Q: What does GGA-PBEsol give for monoclinic GaN8ScY6 (P2/m) (under biaxial strain of -2.4% in the (001) plane)?
A: The a-axis length is 5.725 Å, the cell length b is 3.267 Å, the unit cell dimension c is 11.15 Å, the calculated density is 6.129 g/cm3, the average nearest-neighbor distance is 2.309 Å and the min. N–1NN distance is 2.208 Å.

Task: estimate the r²SCAN+rVV10 result for trigonal InN2Sc (P3m1) (in the unit cell of YScN2).
Answer: theoretical band gap Eg 1.51 eV

Q: What does EAM (force field) give for tetragonal Co7Cu (P4/mmm)?
A: The incompressibility is 167 GPa.

Task: estimate the GGA-PBEsol result for Ga2AlAs3 (P3m1) (-2.25% biaxial strain in the (0001) plane).
Answer: atomic volume 22.0 Å^3/atom

Q: What does GGA-PBEsol give for tetragonal AlGaP2 (P-4m2)?
A: The a-axis length is 3.858 Å, the unit cell dimension c is 5.452 Å, the calculated density is 3.246 g/cm3, the average nearest-neighbor distance is 2.361 Å, the min. P–1NN distance is 2.361 Å and the longest P–X distance (X = first-shell neighbor) is 2.363 Å.

Task: estimate the PET-OMat-S (machine-learned potential) result for B20 MnSi (+0.8% strain applied along the [111] axis).
Answer: atomic volume 11.6 Å^3/atom
Experiment gives unstrained MnSi (P213) a volume of 11.82 Å³/atom (diffraction).

Q: What does EAM (force field) give for hexagonal Ni3Pd (P-6m2)?
A: The incompressibility is 141 GPa.

Task: estimate the GGA-PBE result for hexagonal Br3CuPRb4 (P-6m2) (under 1 GPa).
Answer: density of states within about 0.2 eV of the Fermi energy 0.228 states/eV per atom and maximum atom-resolved spin moment 0.023 Bohr magnetons

Q: What does PW91 give for cubic AgCuNiSn (F-43m) (under biaxial strain of +0.5% in the (001) plane)?
A: The density of states within about 0.2 eV of the Fermi energy is 0.414 states/eV per atom, the mean magnitude of the group velocity on the Fermi surface is 8.071 10⁵ m/s, the E(ε) − E(0) is 0.104 meV per atom and the half-trace of the in-plane stress tensor (compression negative) is 0.235 GPa.

Task: estimate the GGA-PBE result for rhombohedral AlAs (R-3m) (in the unit cell of AlSb).
Answer: average nearest-neighbor distance 3.140 Å and mean distance d_avg of the 12 nearest atoms from the As site 3.206 Å

Task: estimate the r²SCAN result for orthorhombic PdPtSi2 (Pmc2_1).
Answer: density of states within about 0.2 eV of the Fermi energy 0.234 states/eV per atom

Q: What does GGA-PBE give for tetragonal B2FeNi (I-4m2)?
A: The total magnetic moment per atom is 0.27 μ_B/atom.

Task: estimate the r²SCAN result for trigonal GeMg4O8Si (P3m1) (-1.6% strain applied along the [0001] axis) (remark: doubtful: the differences between the cells may be largely numerical noise or rounding).
Answer: conduction-band effective mass 0.44 mₑ

Q: What does GLLB-SC give for orthorhombic Hf3O8Zr (Amm2) (-1% strain applied along the [001] axis)?
A: The theoretical smallest valence-to-conduction band gap at the same k-point is 7.702 eV.

Task: estimate the GGA-PBE result for Ta3SbO10 (Pm) (+0.75% uniaxial strain along [010]).
Answer: longest Sb–X distance (X = first-shell neighbor) 2.156 Å and average transverse strain -0.041 %

Task: estimate the PET-OMAD-S (machine-learned potential) result for tetragonal Ba2MoO6Ti (P4/mmm) (-1.5% (001) biaxial strain, out-of-plane dimension fixed).
Answer: E(ε) − E(0) 8.276 meV per atom and half-trace of the in-plane stress tensor (compression negative) -7.218 GPa